DFT results

compound & space group & system & functional & remark & result & experiment \\
\hline
alpha-lithium aluminum oxide & - & external pressure of 6 GPa & PBE & - & computed smallest direct gap 6.712 eV & - \\
gray selenium (Se) & - & - & PBE+D3(BJ) & - & lattice constant a 4.041 Å; lattice constant c 5.134 Å; density 5.417 g/cm³; mean distance to the nearest neighbour 2.445 Å; shortest distance from Se to its first shell of neighbours 2.445 Å; longest distance from Se to its first shell of neighbours 2.445 Å & a = 4.36 Å (hexagonal, 298 K), density = 4.79 g/cm³ (hexagonal (metallic)) \\
Ti2TaMo3 & Cmmm & +2% biaxial strain in the (001) plane & PBEsol & - & longest distance from Mo to its first shell of neighbours 3.240 Å; strain normal to the (001) plane -2.174 % & - \\
Ga4AlNAs4 & I-4m2 & - & SevenNet-l3i5 (machine-learned potential) & - & formation energy -0.24 eV per atom & - \\
KI & Pm-3m & +1.6% biaxial strain in the (110) plane & rSCAN & - & computed band gap 3.96 eV & unstrained KI (Fm-3m): band gap = 6.1 eV \\
tin diselenide & P42/mnm & - & PBEsol & without LO-TO splitting & highest zone-center phonon 203 cm⁻¹ & - \\
Mg2PCl & P-4m2 & - & PBE & - & formation energy -0.63 eV per atom & - \\
CdHgTe2 & P-4m2 & external pressure of 2 GPa & PBEsol & - & lowest optical phonon at the zone centre (negative if imaginary) 18.94 cm⁻¹ & - \\
MgCdZn2O4 & P3m1 & P3m1 chemical order, 10% hetero-pairs & LDA & - & formation energy -1.74 eV per atom & - \\
alpha-tellurium dioxide & - & - & HSE06@PBE & - & computed band gap 3.99 eV & band gap = 3.58 eV (powder, 295 K, diffuse reflectance) \\
cubic CsPbBr3 & Pm-3m & +3% uniaxial strain along [110] & PET-OMAD-S (machine-learned potential) & - & energy relative to the unstrained cell 1.286 meV/atom; uniaxial stress, positive in tension 0.374 GPa & - \\
Mg2Co3Pt3C2 & P-4m2 & - & r2SCAN & - & volume 12.8 Å³ per atom & - \\
hcp Mg & P63/mmc & -3.6% biaxial strain in the (11-20) plane & PBEsol & doubtful & mean Fermi velocity 9.658 10⁵ m/s; energy relative to the unstrained cell 12.33 meV/atom & - \\
W4Se5Te3 & Cm & shear strain of +3.6% between the [100] and [010] directions & PBE+D3(BJ) & - & energy relative to the unstrained cell 2.381 meV/atom; shear stress 0.958 GPa & - \\
MnNbO4 & Cmmm & - & r²SCAN+rVV10 & not the ground state & magnetic moment 0.67 μB per atom & - \\
SnSi5C6 & Cm & - & PBE & - & hole mass (harmonic mean over directions) 0.541 m_e & - \\
SnGe2Se2Te & P-3m1 & - & PBEsol & - & lattice constant a 4.104 Å; lattice constant c 10.06 Å; density 6.216 g/cm³; mean distance to the nearest neighbour 2.861 Å & - \\
Zr2Ti3N5 & R-3m & - & PBE & - & density of states within about 0.2 eV of the Fermi level 0.419 states/eV per atom & - \\
InAlN2 & P4/mmm & - & PBEsol & - & formation energy -0.36 eV per atom & - \\
rock-salt tin monophosphide & Fm-3m & uniaxial [001] strain of -4.5% & vdW-DF2 & - & volume 24.8 Å³ per atom & - \\
HfVS4 & C2/m & spins ferromagnetic & PBE & - & magnetic moment 0.17 μB per atom & - \\
CdMgSSe & P3m1 & - & HSE06@PBE & - & computed smallest direct gap 2.327 eV & - \\
T′-La2CuO4 & I4/mmm & - & PBE & doubtful & density of states within about 0.2 eV of the Fermi level 0.117 states/eV per atom & - \\
CuAu-ordered Ga2PAs & P-4m2 & +2% isotropic strain within the (100) plane & HSE06@PBE & - & computed band gap 1.17 eV & unstrained GaP0.5As0.5 (alloy, F-43m): band gap = 2.05 eV \\
Cd2TeS & Cm & - & PBEsol & - & volume 29.1 Å³ per atom & - \\
NaBa3BiO6 & R-3c & uniaxial [1-100] strain of -2% & MACE-MPA-0 (machine-learned potential) & - & energy relative to the unstrained cell 1.949 meV/atom; uniaxial stress, positive in tension -1.725 GPa & - \\
wurtzite aluminum nitride & P63mc & keeping the GaN lattice & HSEsol & - & computed band gap 4.80 eV & unstrained AlN (2H, P63mc): band gap = 6.2 eV (300 K) \\
TaNbN2 & Imm2 & - & PBEsol & - & lattice constant a 2.930 Å; lattice constant b 5.730 Å; lattice constant c 5.074 Å; density 11.77 g/cm³; mean distance to the nearest neighbour 2.215 Å; shortest distance from N to its first shell of neighbours 2.215 Å & - \\
cubic zirconium dioxide & - & - & LDA & - & lowest optical phonon at the zone centre (negative if imaginary) 268.4 cm⁻¹ & - \\
Mn3Ni3SbP2 & P-6 & +1.2% isotropic strain within the (0001) plane & PBE & - & magnetic moment 0.80 μB per atom & - \\
YIn2GaO6 & R3 & uniaxial [1-100] strain of +1% & HSE06 & - & computed band gap 3.45 eV & - \\
Hf2SSeTe2 & P3m1 & P3m1 chemical order, 10% hetero-pairs & PBE+D3(BJ) & - & volume 25.7 Å³ per atom & - \\